{"compound": "WMo", "space_group": "R-3m", "system": "at 6 GPa", "method": "DFT (PBEsol)", "lattice constant a [Å]": 2.947, "lattice constant c [Å]": 12.43, "density [g/cm³]": 14.90, "mean distance to the nearest neighbour [Å]": 2.681, "shortest distance from W to its first shell of neighbours [Å]": 2.681, "longest distance from W to its first shell of neighbours [Å]": 2.947}
{"compound": "rhombohedral graphite (C)", "space_group": "R-3m", "system": "-2% biaxial strain in the (0001) plane", "method": "r2SCAN+rVV10", "lattice constant a [Å]": 2.408, "lattice constant c [Å]": 9.976, "density [g/cm³]": 2.388, "mean distance to the nearest neighbour [Å]": 1.390, "shortest distance from C to its first shell of neighbours [Å]": 1.390, "longest distance from C to its first shell of neighbours [Å]": 1.390, "measured": "unstrained C (3R graphite, R-3m): a = 2.456 Å (X-ray powder diffraction); unstrained C (hexagonal (graphite), P63/mmc): density = 2.25 g/cm³"}
{"compound": "LuSc3Ga2Al2O12", "space_group": "R3", "system": "+2.4% uniaxial strain along [0001]", "method": "DFT (PBE)", "lattice constant a [Å]": 5.179, "lattice constant c [Å]": 28.01, "density [g/cm³]": 5.323, "mean distance to the nearest neighbour [Å]": 1.961, "shortest distance from Al to its first shell of neighbours [Å]": 1.878, "longest distance from Al to its first shell of neighbours [Å]": 2.037}
{"compound": "Sr2ScTaO6", "space_group": "C2/c", "system": "+1.5% biaxial strain in the (001) plane", "method": "DFT (PBEsol)", "lattice constant a [Å]": 8.098, "lattice constant b [Å]": 8.216, "lattice constant c [Å]": 7.914, "density [g/cm³]": 6.271, "mean distance to the nearest neighbour [Å]": 2.121, "shortest distance from Sc to its first shell of neighbours [Å]": 2.065}
{"compound": "Mg3Sn2Se2Te3", "space_group": "I4mm", "system": "at 2 GPa", "method": "DFT (PBE)", "lattice constant a [Å]": 4.215, "lattice constant c [Å]": 29.57, "density [g/cm³]": 5.381, "mean distance to the nearest neighbour [Å]": 2.850, "mean distance from the Mg site to its 6 nearest neighbours [Å]": 2.962}
{"compound": "MgZn5O6", "space_group": "R3", "system": "-2% biaxial strain in the (0001) plane", "method": "DFT (PBE)", "lattice constant a [Å]": 5.580, "lattice constant c [Å]": 16.15, "density [g/cm³]": 5.117, "mean distance to the nearest neighbour [Å]": 1.981, "shortest distance from O to its first shell of neighbours [Å]": 1.966, "longest distance from O to its first shell of neighbours [Å]": 2.005}
{"compound": "Mn3Fe3GaBi", "space_group": "P-6m2", "system": "-1% uniaxial strain along [0001]", "method": "DFT (PBE)", "lattice constant a [Å]": 5.448, "lattice constant c [Å]": 4.196, "density [g/cm³]": 9.409, "mean distance to the nearest neighbour [Å]": 2.531, "shortest distance from Ga to its first shell of neighbours [Å]": 2.686, "longest distance from Ga to its first shell of neighbours [Å]": 2.730}
{"compound": "IGZO", "space_group": "R3m", "system": "+1% biaxial strain in the (0001) plane", "method": "DFT (PBEsol)", "lattice constant a [Å]": 3.348, "lattice constant c [Å]": 25.50, "density [g/cm³]": 6.318, "mean distance to the nearest neighbour [Å]": 1.987, "shortest distance from O to its first shell of neighbours [Å]": 1.933, "longest distance from O to its first shell of neighbours [Å]": 2.204, "measured": "InGaZnO4 (amorphous): density = 5.9 g/cm³ (film, X-ray reflectivity)"}
{"compound": "ordered In0.375Al0.625N", "space_group": "P3m1", "system": "+1.5% uniaxial strain along [0001]", "method": "DFT (PBEsol)", "lattice constant a [Å]": 3.248, "lattice constant c [Å]": 21.65, "density [g/cm³]": 4.964, "mean distance to the nearest neighbour [Å]": 1.950, "shortest distance from In to its first shell of neighbours [Å]": 2.084, "longest distance from In to its first shell of neighbours [Å]": 2.203}
{"compound": "TiSiC2", "space_group": "P6_3mc", "method": "DFT (PBE)", "lattice constant a [Å]": 3.238, "lattice constant c [Å]": 10.41, "density [g/cm³]": 3.512, "mean distance to the nearest neighbour [Å]": 1.925}
{"compound": "Au5Ga", "space_group": "R32", "system": "+1% biaxial strain in the (11-20) plane", "method": "DFT (PBEsol)", "lattice constant a [Å]": 5.012, "lattice constant c [Å]": 14.16, "density [g/cm³]": 17.28, "mean distance to the nearest neighbour [Å]": 2.845, "shortest distance from Ga to its first shell of neighbours [Å]": 2.839, "longest distance from Ga to its first shell of neighbours [Å]": 2.932}
{"compound": "tungsten carbide", "space_group": "Cmcm", "system": "-3.6% uniaxial strain along [100]", "method": "DFT (PBEsol)", "lattice constant a [Å]": 2.915, "lattice constant b [Å]": 9.914, "lattice constant c [Å]": 3.014, "density [g/cm³]": 14.93, "mean distance to the nearest neighbour [Å]": 2.106, "shortest distance from C to its first shell of neighbours [Å]": 2.106, "measured": "unstrained WC (hexagonal, P-6m2): density = 15.55 g/cm³ (theoretical density)"}
{"compound": "In3GaTe2Se2", "space_group": "F222", "system": "at 4.5 GPa", "method": "DFT (r2SCAN)", "lattice constant a [Å]": 6.860, "lattice constant b [Å]": 10.95, "lattice constant c [Å]": 11.15, "density [g/cm³]": 6.566, "mean distance to the nearest neighbour [Å]": 2.827, "shortest distance from Ga to its first shell of neighbours [Å]": 3.295}
{"compound": "Cs4PbI6", "space_group": "R-3c", "method": "DFT (PBE)", "lattice constant a [Å]": 14.92, "lattice constant c [Å]": 18.62, "density [g/cm³]": 4.163, "mean distance to the nearest neighbour [Å]": 3.521, "measured": "a = 14.528, c = 18.313 Å"}
{"compound": "NaY2FeO6", "space_group": "R-3", "system": "+1.5% uniaxial strain along [0001]", "method": "DFT (r2SCAN)", "lattice constant a [Å]": 5.594, "lattice constant c [Å]": 13.04, "density [g/cm³]": 4.972, "mean distance to the nearest neighbour [Å]": 1.965, "shortest distance from O to its first shell of neighbours [Å]": 1.851, "longest distance from O to its first shell of neighbours [Å]": 1.851}
{"compound": "EuBi2O4Br", "space_group": "P4/mmm", "system": "+2.4% biaxial strain in the (001) plane", "method": "DFT (PBE)", "lattice constant a [Å]": 4.044, "lattice constant c [Å]": 9.251, "density [g/cm³]": 7.835, "mean distance to the nearest neighbour [Å]": 2.469, "shortest distance from Bi to its first shell of neighbours [Å]": 2.285, "longest distance from Bi to its first shell of neighbours [Å]": 2.285, "measured": "unstrained EuBi2O4Br (P4/mmm): a = 3.901, c = 9.179 Å (powder X-ray diffraction)"}